Computed values

monoclinic BeCd₄Se₂Te₃ [Cm, #8]; PBEsol+D3; calculated minimum direct band gap: 0.545 eV
zinc blende gallium nitride(110) [F4̄3m, #216], thickness t = 6.4 Å; PBE0@PBE; calculated minimum direct band gap: 3.435 eV; vs experiment: bulk GaN (zincblende, F-43m): band gap = 3.3 eV (0 K, direct)
trigonal GaAl₂P₃(112̄0) [P3m1, #156], thickness t = 9.7 Å; WC; calculated minimum direct band gap: 1.103 eV
InAlPSb [R3m], (11-20) surface, 6.4 Å film; HSE06@PBE; calculated minimum direct band gap: 1.098 eV
orthorhombic zinc monoantimonide; PBE+D3 (remark: doubtful: the gap is so narrow that the bands may be crossed or inverted); calculated minimum direct band gap: 0.305 eV
InTaO4, (001) film, about 8 Å thick, with Te for the outermost O; HSE06@PBE; calculated minimum direct band gap: 1.177 eV
tetragonal SrBiS₂F [P4/nmm, #129], two-dimensional (2D) nanosheet, 1L nanosheet; optB88-vdW; calculated minimum direct band gap: 0.937 eV; vs experiment: SrBiS2F (P4/nmm): optical gap = 1.07 eV (at an unstated temperature, by optical absorption, on a powder)
hexagonal BaAgBi(112̄0) [P6₃/mmc, #194], thickness t = 9.8 Å; HSE; calculated minimum direct band gap: 0.853 eV
tetragonal MgCd₄S₄Te [I4̄m2, #119]; WC; calculated minimum direct band gap: 0.669 eV
hexagonal hafnium silicate(101̄0) [P6₃mc, #186], thickness t = 5.1 Å; HSE; calculated minimum direct band gap: 6.068 eV
delafossite silver aluminate(112̄0) [R3̄m, #166], thickness t = 7.3 Å; HSE06@PBE; calculated minimum direct band gap: 2.667 eV
orthorhombic ordered Ge₀.₅Si₀.₅O₂ [Cmmm, #65]; GLLB-SC; calculated minimum direct band gap: 4.818 eV
rhombohedral MgCdZn₂S₄ [R3m, #160]; HSE; calculated minimum direct band gap: 2.857 eV
trigonal PbTiCl₃I₃ [P3, #143], two-dimensional (2D) nanosheet, 1L nanosheet; PBE+D3(BJ); calculated minimum direct band gap: 1.236 eV
NaC [I41/acd], (110) surface, 11.8 Å film; GGA-PBE; calculated minimum direct band gap: 3.211 eV
GeSiN2O [Cc], (010) surface, 11.2 Å film; revPBE; calculated minimum direct band gap: 2.581 eV
Ga2Al3P5 [Cm], (010) surface, 3.9 Å film; HSE06@PBE; calculated minimum direct band gap: 3.072 eV
monoclinic Sr₂CN₂Cl₂ [C2/m, #12]; HSE06@PBE; calculated minimum direct band gap: 5.991 eV
monoclinic InGaPAs(010) [Cm, #8], thickness t = 10.3 Å; HSE06@PBE; calculated minimum direct band gap: 1.565 eV
Cd2AsI [P3m1], sheet, 1 layer; PBE+D3(BJ); calculated minimum direct band gap: 0.342 eV
MgGeN2 [P3m1], (11-20) surface, 8.0 Å film; GGA-PBEsol; calculated minimum direct band gap: 0.826 eV; vs experiment: MgGeN2 (Pna21): band gap = 4.28 eV (film, optical transmittance)
BaSeO3 [P21/m], (010) surface, 8.5 Å film; PBE0@PBE; calculated minimum direct band gap: 5.804 eV
rhombohedral AlGaMgO₄ [R3m, #160]; BLYP; calculated minimum direct band gap: 2.835 eV
Be3ZnS2Te2 [R3m], (11-20) surface, 3.8 Å film; HSE; calculated minimum direct band gap: 4.141 eV
rhombohedral ordered In₀.₅Al₀.₅N [R3m, #160]; HSE06@PBE; calculated minimum direct band gap: 1.771 eV; vs experiment: In0.5Al0.5N (alloy, wurtzite, P63mc): optical gap = 2.56 eV (film, sputtered on sapphire, degenerate n-type 10^20-10^21 cm-3, Burstein-Moss shifted)
θ-Al2O3 [C2/m], (001) surface, 11.0 Å film; GGA-PBE; calculated minimum direct band gap: 2.737 eV; vs experiment: bulk Al2O3 (sapphire, R-3c): band gap = 8.86 eV (perpendicular orientation)
trigonal ordered GaTe₀.₅Se₀.₅ [P3m1, #156], two-dimensional (2D) nanosheet, thickness of 2 layers; revPBE+D3(BJ); calculated minimum direct band gap: 1.219 eV; vs experiment: GaTe0.5Se0.5 (alloy, monoclinic, C2/m): band gap = 1.8 eV (nanostructure, photoluminescence)
cadmium fluoride, slab model of the (111) surface, ~10 Å thick, outermost F replaced by Cl; r²SCAN; calculated minimum direct band gap: 3.556 eV
AsPTe3 [C2/m]; HSE06@PBE; calculated minimum direct band gap: 0.846 eV
orthorhombic Zn₅S₃SeTe [Imm2, #44]; HSEsol; calculated minimum direct band gap: 2.068 eV
alpha-lead fluoride(010), thickness t = 7.7 Å; HSE06@PBE; calculated minimum direct band gap: 5.740 eV; vs experiment: bulk PbF2 (cubic, Fm-3m): band gap = 5.0 eV
beta-Ge3N4 [P63/m]; r²SCAN; calculated minimum direct band gap: 2.666 eV